Simulation summary

When Ge1 Si1 Ti1 (space group #65) (lattice fixed to that of WGeSi) is calculated with HSE, the calculated E_g is 0.00 eV. When Au2 Mg1 Se4 Si1 (space group #121) is calculated with GGA-PBEsol (remark: without LO-TO splitting), the highest optical phonon frequency at Γ is 381 1/cm. When In4NSb3 (space group Pmm2) is calculated with r2SCAN+D3(BJ)-ATM+SOC, the cell volume per atom is 28.7 Å³ per atom. When SnNb2O6 (C2/c) is measured, a = 17.12 Å (film, 20 nm, X-ray diffraction, on the paper's own axes). We ran r²SCAN on SnNb2O6 (space group C2/c) (-3% biaxial strain in the (001) plane) and found that its a-axis length is 16.65 Å, its b lattice parameter is 4.744 Å, its c lattice constant is 5.726 Å, its density is 5.881 g cm⁻³, its ⟨d_NN⟩ is 1.898 Å and its smallest first-neighbour distance of tin is 2.134 Å. When Ge1 Mg4 O8 Si1 (space group #216) is calculated with DFT-LDA, the ε_∞ (isotropic average) is 3.171, the static refractive index n(0) averaged over directions is 1.781 and the optical anisotropy Δn (n_e − n_o) is 0.000. We ran PET-OMat-S (machine-learned potential) on P1 Rh1 Ti1 (space group #216) and found that its bulk modulus is 168 GPa. When Hf1 N4 Nb1 V2 (space group #156) is calculated with GGA-PBEsol, the modulus of rigidity (Hill average) is 182.3 GPa, the aggregate Young's modulus Y (VRH) is 458.9 GPa, the C11 is 574.3 GPa, the C12 is 179.6 GPa, the C13 is 171.6 GPa and the C33 is 659.6 GPa. When Ce2 O6 Pd1 Zn1 (space group #148) is calculated with GGA-PBEsol (remark: doubtful: the cell is unstable against strain in DFT), the C11 is 150.3 GPa, the C12 is 207.5 GPa, the C13 is 71.36 GPa, the C33 is 135.5 GPa and the C44 is 34.11 GPa.